First-principles data

[MS-B86bl] Na2TlFeO4 (P2/m) (remark: doubtful: it includes the strain energy of another functional's geometry): formation enthalpy = -1.10 eV per atom
[optPBE-vdW] BiPt₆Cr (P4/mmm) (remark: doubtful: it includes the strain energy of another functional's geometry): formation enthalpy = -0.07 eV per atom
[SCAN] ScFeBi₂O₆ (P4/mmm) (remark: doubtful: it includes the strain energy of another functional's geometry): formation enthalpy = -1.71 eV per atom
[PBEsol] EuCo2Sb2 (I4/mmm): formation enthalpy = -0.45 eV per atom
[WC] AlZnCo₂Rh₂Ti₂ (Imma) (remark: doubtful: it includes the strain energy of another functional's geometry): formation enthalpy = -0.71 eV per atom
[PET-OMat-S (machine-learned potential)] In₂Zr (I4₁/amd): formation enthalpy = -0.30 eV per atom; vs lab value: formation enthalpy = -114.6 kJ/mol, or -0.3959 eV/atom (298 K, drop solution calorimetry in liquid aluminium)
[r²SCAN] W₃HfC₂N₂ (C2/m): formation enthalpy = -0.41 eV per atom
[AM05] Zn₆Cu₄PdNi (I4/mmm) (remark: doubtful: it includes the strain energy of another functional's geometry): formation enthalpy = -0.19 eV per atom
[SevenNet-0 (machine-learned potential)] SrCaPt2O6 (C2/m): formation enthalpy = -1.57 eV per atom
[r2SCAN+SOC] Al₃Cu₃Ag (I4mm): formation enthalpy = -0.11 eV per atom
[r2SCAN+rVV10] Be₂Si₂P₃As (P1), P1 atomic arrangement with 58% mixed pairs (remark: doubtful: it includes the strain energy of another functional's geometry): formation enthalpy = -0.37 eV per atom
[SOGGA] MnLi₂Cl₄ (I4̄2m): formation enthalpy = -1.44 eV per atom
[BEEF-vdW] MgSr₄Ba (Amm2) (remark: doubtful: it includes the strain energy of another functional's geometry): formation enthalpy = 0.05 eV per atom
[HSE06] SnCdAg₂Se₃Te (Amm2) (remark: doubtful: it includes the strain energy of another functional's geometry): formation enthalpy = -0.37 eV per atom
[SG4] In₅Ru₆P (Immm) (remark: doubtful: it includes the strain energy of another functional's geometry): formation enthalpy = -0.01 eV per atom
[LDA] InTi₂N MAX phase (remark: doubtful: it includes the strain energy of another functional's geometry): formation enthalpy = -1.36 eV per atom